{"formula": "TlAu2PO4", "sg": "I-42m, tetragonal", "xc": "PBEsol", "volume per atom [Å³ per atom]": 14.6}
{"formula": "PdNi2Cd", "sg": "P4/mmm", "xc": "PET-OMat-S (machine-learned potential)", "volume per atom [Å³ per atom]": 14.1}
{"formula": "Ca2MnBr6", "sg": "R-3, rhombohedral", "xc": "rev-vdW-DF2", "volume per atom [Å³ per atom]": 30.2}
{"formula": "ReCl6", "sg": "P-31m", "case": "+1% biaxial strain in the (0001) plane", "xc": "rev-vdW-DF2", "volume per atom [Å³ per atom]": 24.0}
{"formula": "Cs3AlF6", "sg": "Fm-3m", "measured": "volume = 20.26 Å³/atom (diffraction)", "xc": "SCAN+rVV10", "volume per atom [Å³ per atom]": 19.3}
{"formula": "Zr3InN2", "sg": "P63/mmc, hexagonal", "case": "at 16 GPa", "xc": "PBEsol", "volume per atom [Å³ per atom]": 14.1}
{"formula": "In3Al3Se2Te4", "sg": "Cm", "case": "-1% biaxial strain in the (001) plane", "xc": "rev-vdW-DF2", "volume per atom [Å³ per atom]": 31.4}
{"formula": "Sc4TiCd5", "sg": "P4/mmm", "xc": "PBEsol", "volume per atom [Å³ per atom]": 20.5}